Simulation summary

According to r²SCAN, Sr2ZrPbO6 [Fm-3m, #225] has a volume of 15 Å³/atom.
At the PBE+D3(BJ) level, NaCl-type RbCl shows an E_f of -2.1 eV atom⁻¹. In experiments on it, the formation enthalpy is -435 kJ/mol, or -2.25 eV/atom (298 K).
According to LDA, LiAgB2 [P-6m2] (at 6 GPa) has a N(E) within ~0.2 eV of EF of 0.148 states/eV per atom.
At the GGA-PBE level, ordered Zr0.25Ti0.75O2 [P-4m2, #115] (+2.4% biaxial strain in the (001) plane) shows a calculated min. direct gap of 2.082 eV.
According to AM05, ordered AlSb0.25P0.75 [P-43m, #215] (+1% uniaxial strain along [001]) (remark: without LO-TO splitting) has an ω_max(Γ) of 401 cm^-1.
According to r²SCAN, chalcopyrite MgSiN2 [I-42d, #122] (-3.6% biaxial strain in the (001) plane) has a (001) out-of-plane strain of 5.122 %.
At the LDA level, Ru3RhAl4 [Im-3m, #229] shows a N(E) within ~0.2 eV of EF of 0.712 states/eV per atom.
According to PBEsol+D3, Mg3PbF8 [Pm-3m, #221] has a lowest optical phonon frequency at Γ (imaginary shown as negative) of -155.3 cm^-1.
According to GGA-PBEsol, Fe4Co [Fmmm, #69] has a d_max from Co to its first coordination shell of 2.425 Å.
At the LDA level, AlB3P4 [Imm2] (remark: doubtful: it includes the strain energy of another functional's geometry) shows an E_f of 0.3 eV atom⁻¹.
According to PBEsol+SOC, TaMoS4 [P-6m2, #187] has a N(E) within ~0.2 eV of EF of 0.372 states/eV per atom.
According to HSE, a sheet of MgPbO2 has a calculated band gap of 3.6 eV.
At the PBE+U level, La5Os3CoO16 [P-1, #2] shows a magnetic moment per atom of 0.0 μB per atom.
According to HSE, Cr2TiS4 [C2/m] (+2% uniaxial strain along [001], other dimensions held) has a magnetic moment per atom of 0.9 μB per atom.
At the GGA-PBE level, ordered W0.5Mo0.5N [P6_3/mmc, #194] (+1.5% biaxial strain in the (0001) plane, other dimensions held) shows a N(E) within ~0.2 eV of EF of 0.382 states/eV per atom and a ⟨σ∥⟩ (tension positive) of 11.62 GPa.
According to MACE-MPA-0 (machine-learned potential), GeZr3O8 [Amm2] (remark: without LO-TO splitting) has an ω_max(Γ) of 742 cm^-1.
At the GGA-PBE level, CrWN2 [P-6m2] shows a N(E) within ~0.2 eV of EF of 0.786 states/eV per atom, an average Fermi velocity of 3.176 10⁵ m/s, a spin polarization near the Fermi level of 25.04 % and a largest on-site spin moment of 0.664 Bohr magnetons.
According to GGA-PBEsol, LiSbOS [R3m] has an E_f of -1.0 eV atom⁻¹.
According to GLLB-SC, TiSnO4 [Pnc2, #30] (-1.6% uniaxial strain along [010]) (remark: doubtful) has a directional harmonic mean hole mass ⟨1/mh*⟩⁻¹ of 2.247 m0.
At the HSE level, ordered Ge0.5Si0.5C [P3m1, #156] (+1.2% biaxial strain in the (11-20) plane) shows a calculated band gap of 3.1 eV.
According to GGA-PBEsol, MgCdZn8Se10 [P3m1] has a volume of 23 Å³/atom.
According to r²SCAN, SnO [Fm-3m, #225] (remark: doubtful: it includes the strain energy of another functional's geometry) has a total energy with respect to the Pmn21 structure of 533.2 meV atom⁻¹.
According to HSE06+D3(BJ), wurtzite GaN (+2% biaxial strain in the (0001) plane) has a calculated min. direct gap of 2.707 eV. When unstrained GaN (P63mc) is measured, the band gap is 3.39 eV (300 K).
At the PBE0 level, BaSrTi2O6 [P4/mmm] shows a calculated band gap of 4.0 eV. When Ba0.5Sr0.5TiO3 (alloy, Pm-3m) is measured, the optical gap is 3.05 eV (film, spin-coated at 5500 rpm on Si, annealed at 850 C, Tauc plot from reflectance).
At the LDA level, CuCrS2 [R3m, #160] (+3% biaxial strain in the (0001) plane) shows a volume of 16 Å³/atom. As measured, unstrained CuCrS2 (R3m) has a volume of 16.35 Å³/atom (300 K, diffraction).
At the rev-vdW-DF2 level, AlB5N6 [Cm, #8] shows a directional harmonic mean hole mass ⟨1/mh*⟩⁻¹ of 0.978 m0.
At the GGA-PBEsol level, MgZn5O6 [R3, #146] (+1% biaxial strain in the (0001) plane) shows a directional harmonic mean hole mass ⟨1/mh*⟩⁻¹ of 0.566 m0, an E_strain of 1.403 meV atom⁻¹ and a ⟨σ∥⟩ (tension positive) of 2.038 GPa.
At the GGA-PBEsol level, willemite-II Si3N4 [I-43d, #220] (+3% biaxial strain in the (001) plane, other dimensions held) shows an average nearest-neighbor distance of 1.779 Å, a minimum distance from Si to its nearest neighbors of 1.779 Å and a d_max from Si to its first coordination shell of 1.785 Å.
At the SevenNet-l3i5 (machine-learned potential) level, MgHgSe2 [P3m1] (-1.5% uniaxial strain along [1-100]) (remark: without LO-TO splitting) shows an ω_max(Γ) of 254 cm^-1.
At the PET-OMat-S+D3(BJ) (machine-learned potential) level, ordered Sc0.6In0.4N [I4/mmm, #139] shows a volume of 12 Å³/atom.
According to revTPSS, ordered GaP0.5Sb0.5 [R3m, #160] has a calculated band gap of 0.0 eV.
At the GGA-PBE level, ordered Ga1.5Al0.5O3 [R3, #146] (+1% biaxial strain in the (0001) plane) shows a unit cell dimension a of 5.050 Å, a unit-cell parameter c of 13.41 Å, a density ρ of 5.584 g/cm^3, an average nearest-neighbor distance of 1.938 Å, a minimum distance from Al to its nearest neighbors of 1.910 Å and a d_max from Al to its first coordination shell of 1.996 Å.